Task: estimate the SevenNet-0 (machine-learned potential) result for trigonal Se5TeZn6 (P3m1, #156).
Answer: elastic constant C44 17.22 GPa, Poisson's ratio (Hill average) 0.337, longitudinal speed of sound in a polycrystal 3.955 km/s, transverse speed of sound in a polycrystal 1.961 km/s and elastic Debye temperature 225.2 K

Q: What does LDA give for tetragonal N2Sr (I4/mmm, #139)?
A: The volume is 14 Å³ per atom.

Task: estimate the GGA-PBEsol result for hexagonal Sn3Th5 (P63/mcm, #193).
Answer: shear modulus (Hill average) 36.66 GPa, Young's modulus (Hill average) 94.91 GPa, elastic constant C11 142.9 GPa, elastic constant C12 71.78 GPa, elastic constant C13 35.16 GPa and elastic constant C33 130.0 GPa

Task: estimate the SevenNet-0 (machine-learned potential) result for rhombohedral CuO3Sn (R-3, #148).
Answer: lowest optical phonon at the zone centre (negative if imaginary) 76.11 cm⁻¹

Q: What does PBE0@PBE give for OZn (+5.4% [1-100]/[0001] shear strain)?
A: The calculated smallest direct gap is 3.111 eV.
When unstrained OZn (P63mc) is measured, the band gap is 3.44 eV.

Q: What does GGA-PBEsol give for orthorhombic La2O6W (P212121, #19)?
A: The volume is 15 Å³ per atom.
Measurements on La2O6W (Pmn21) find a volume of 15.04 Å³/atom (298 K, diffraction).

Q: What does GGA-PBE give for GeNbCSn (Pmm2)?
A: The formation energy is 0.5 eV per atom.

Task: estimate the PBE+D3(BJ) result for trigonal As3Bi3Se2Te4 (P3m1, #156).
Answer: density 7.572 g/cm³, mean distance to the nearest neighbour 2.899 Å, lattice constant a 4.143 Å, lattice constant c 22.43 Å and mean distance from the As site to its 6 nearest neighbours 2.882 Å

Task: estimate the r²SCAN result for elpasolite F6NaRb2Sc.
Answer: volume 16 Å³ per atom

Task: estimate the MACE-MPA-0 (machine-learned potential) result for orthorhombic AsAuS (Pnma, #62) (remark: doubtful: it relaxed to a cell whose proportions differ from the given one's by over 8%).
Answer: bulk modulus 39 GPa

Q: What does GGA-PBEsol give for orthorhombic La2O7Ti2 (Cmc21, #36) ((010) biaxial strain, ε = -1%)?
A: The energy relative to the unstrained cell is 2.940 meV/atom and the mean in-plane stress, positive in tension is -3.859 GPa.

Q: What does PBE+U give for MnCu4Ni3O8 (R-3m)?
A: The formation energy is -1.1 eV per atom.